First-principles data

At the DFT (LDA) level, cubic Mn3B7O13Br (120° spin configuration) shows a largest spin moment on one atom of 4.566 μB and an energy relative to the parallel start of -3.059 meV per Mn atom. At the DFT-PBEsol level, tetragonal LaCrCl2F4 in I4/mmm (moments aligned ferromagnetically) shows a largest spin moment on one atom of 2.470 μB. At the DFT-HSE06 level, monoclinic ordered MnSi0.5Ge0.5 in P2_1 shows a largest spin moment on one atom of 2.777 μB. At the DFT-HSE06 level, monoclinic BaCuMnSe3 in P2_1/m shows a largest spin moment on one atom of 4.148 μB. According to DFT-r2SCAN, monoclinic Fe2P2O7 in P2_1/c has a largest spin moment on one atom of 3.676 μB. According to SOGGA11, trigonal Pu2O3 in P-3m1 (+3.6% [11-20] uniaxial strain) has a largest spin moment on one atom of 4.941 μB. In the lab, unstrained Pu2O3 (P-3m1) shows an ordered moment of 0.6 μB (powder, for Pu, neutron diffraction below the Neel temperature of 19 K). According to DFT-PBEsol, monoclinic Sn2MnSe3S3 in Cm has a largest spin moment on one atom of 2.991 μB. According to AM05+U, infinite-layer YNiO2 in P4/mmm (remark: doubtful) has a largest spin moment on one atom of 0.000 μB. According to DFT-PBEsol, tetragonal TiFe2Sn in P4/mmm (at the lattice parameters of TiFe2Al) has a largest spin moment on one atom of 0.000 μB. According to DFT-HSE06, cubic CrCo in Pm-3m (at the lattice parameters of CrAl) has a largest spin moment on one atom of 3.661 μB. According to DFT-HSE06, cubic MnTiF6 in Fm-3m ((111) in-plane biaxial strain of -1%) has a largest spin moment on one atom of 4.229 μB. According to DFT (LDA), hexagonal MnS2 in P6_3mc (UUDD spin arrangement) has a largest spin moment on one atom of 2.180 μB and an energy relative to the parallel start of -3.374 meV per Mn atom. When MnS2 (pyrite, Pa-3) is measured, the ordered moment is 5 μB (for Mn). At the DFT-r2SCAN level, trigonal NaBaVF6 in P312 shows a largest spin moment on one atom of 1.858 μB. According to HSE06+D3(BJ), orthorhombic CuOF in Pna2_1 has a largest spin moment on one atom of 1.163 μB. At the r²SCAN+D3(BJ) level, β-O (at 0.5 GPa) shows a largest spin moment on one atom of 0.833 μB. According to MGGAC, LiCoF4 in Cmmm (remark: not the ground state) has a largest spin moment on one atom of 3.309 μB. When LiCoF4 (P21/c) is measured, the ordered moment is 3.62 μB (for Co, 2 K, neutron powder diffraction).